With PBE+D3, we obtain for Li2In2SiSe6 (Cc, monoclinic) a lattice constant a of 12.611 Å, a lattice constant b of 7.256 Å, a lattice constant c of 12.567 Å and a cell angle β of 110.39 degrees. In experiments on it, a = 12.621, b = 7.379, c = 12.58 Å (single crystal, 296 K, single-crystal diffraction, on the paper's own axes).
With revPBE+D3, we obtain for B2 HfCo (Pm-3m, cubic) a lattice constant a of 3.129 Å. In the lab, it shows a = 3.164 Å (CsCl type).
With PBE, we obtain for Co2FeSi (Fm-3m) a lattice constant a of 5.626 Å. Experimentally, it has a = 5.64 Å (Heusler).
Calculations on KAg2PS4 (I-42m, tetragonal) with optB86b-vdW yield a lattice constant a of 6.632 Å and a lattice constant c of 8.089 Å. Experimentally, it has a = 6.647, c = 8.169 Å (diffraction).
Calculations on D022 VPt3 (I4/mmm, tetragonal) with PBE+D3 yield a lattice constant a of 3.848 Å and a lattice constant c of 7.830 Å. As measured, VPt3 (I4/mmm) has a = 3.86 Å (TiAl3 type (DO22)).
Calculations on szomolnokite (FeSO4·H2O) (C2/c) with revPBE yield a lattice constant a of 7.060 Å, a lattice constant b of 7.960 Å, a lattice constant c of 7.896 Å and a cell angle β of 114.41 degrees. Experiment gives it a = 7.086, b = 7.55 Å (295 K, synchrotron powder X-ray diffraction, on the paper's own axes).
Calculations on Ba2B10O17 (P-1, triclinic) with HSEsol (remark: it relaxed far from the starting structure) yield a lattice constant a of 6.693 Å, a lattice constant b of 9.883 Å, a lattice constant c of 10.090 Å, a cell angle α of 75.67 degrees, a cell angle β of 82.60 degrees and a cell angle γ of 72.69 degrees.
With BLYP, we obtain for osmium (P63/mmc, hexagonal) a lattice constant a of 2.796 Å and a lattice constant c of 4.401 Å. When Os (P63/mmc) is measured, a = 2.735, c = 4.318 Å (hcp).